First-principles data

Compound & Symmetry & System & Functional & Remark & Volume [Å³ per atom] & experimental value \\
\hline
Au2GaBS4 & I-4, No. 82 & - & r2SCAN+D4 & - & 18.3 & - \\
Li2AcBSe3S & Cm, No. 8 & - & SCAN0 & - & 20.8 & - \\
B5N2P2As & I-4m2, No. 119 & at a pressure of 2.5 GPa & r2SCAN & - & 9.5 & - \\
BaIr2Cu & R3m, No. 160 & - & HSE12s+SOC & - & 22.6 & - \\
Cd4SSe2Te & I-4 & - & PET-OMat-S (machine-learned potential) & - & 30.4 & - \\
PdAl2Se4 & I-42m & - & AM05 & - & 23.4 & - \\
NbMoPt6Zn4 & I4/mmm, No. 139 & - & r2SCAN & - & 14.7 & - \\
HfSnSe2Te2 & P-3m1 & - & r2SCAN+D3(BJ) & - & 28.4 & - \\
TiNb2Al2 & P4/mbm, No. 127 & - & SCAN & - & 16.9 & - \\
Sr2Ni2Ru2Si3Ge & C2, No. 5 & under biaxial strain of +1.5% in the (001) plane & HSE06 & - & 18.0 & - \\
La2FeSn & R3m, No. 160 & - & PBEsol & not the ground state & 24.4 & - \\
CdMgSSe & P-4m2, No. 115 & - & PBEsol & - & 25.3 & - \\
CaAg & Cmcm, No. 63 & - & PBEsol & - & 25.9 & volume 27.05 Å³/atom (diffraction) \\
Co2Al2SnSi & Imma, No. 74 & - & GAM & - & 14.5 & - \\
Ru2CoAl4 & R-3m & -1% uniaxial strain along [11-20] & SOGGA & - & 13.9 & - \\
BaMg2O3 & Immm, No. 71 & at a pressure of 12 GPa & rigid-ion Morse (force field) & - & 12.2 & - \\
K2PtS2 & Immm, No. 71 & - & PBEsol & - & 23.6 & volume 23.82 Å³/atom (diffraction) \\
N3Cl (chlorine azide) & Cmc21, No. 36 & - & vdW-DF3-opt2 & - & 16.5 & - \\
InAl3P3Sb & Amm2 & - & GFN1-xTB (tight binding) & - & 23.1 & - \\
Rb2PdCuCl6 & Fm-3m, No. 225 & - & HSE06 & - & 23.9 & - \\
RhTeS2 & C2/m, No. 12 & under biaxial strain of +2.4% in the (001) plane & r2SCAN & - & 21.9 & - \\
GeS (germanium(II) sulfide) & Pmn21, No. 31 & - & LDA & doubtful & 18.9 & GeS (Pnma): volume 20.54 Å³/atom (diffraction) \\
Cr3Si-type V3Pt & - & +1.5% uniaxial deformation along [110] & MEAM (force field) & - & 14.0 & unstrained V3Pt (Pm-3n): volume 13.89 Å³/atom (diffraction) \\
I4BrF3 & Imm2, No. 44 & - & HSE06+D3(BJ) & - & 30.2 & - \\
GeSi3C6 & Cm & at 5 GPa & HSE06 & - & 9.4 & - \\
MnCo & Pmma, No. 51 & - & PBEsol & - & 10.1 & - \\
Cs4AuBr3 & Cmmm & - & BEEF-vdW & - & 52.7 & - \\
Ga4P2AsSb & P3m1 & - & r2SCAN & - & 22.9 & - \\
Sr2MgMoO6 (strontium magnesium molybdenum oxide) & Fm-3m, No. 225 & - & r2SCAN & - & 12.3 & Sr2MgMoO6 (P-1): volume 12.27 Å³/atom (diffraction) \\
Ta3AsP2 & P-6m2 & - & r2SCAN & - & 16.3 & - \\
ZnAu2SiS4 & Pmn21, No. 31 & - & PBEsol & - & 20.1 & - \\
Ga4NP2As & P-4m2 & - & r2SCAN & - & 18.2 & - \\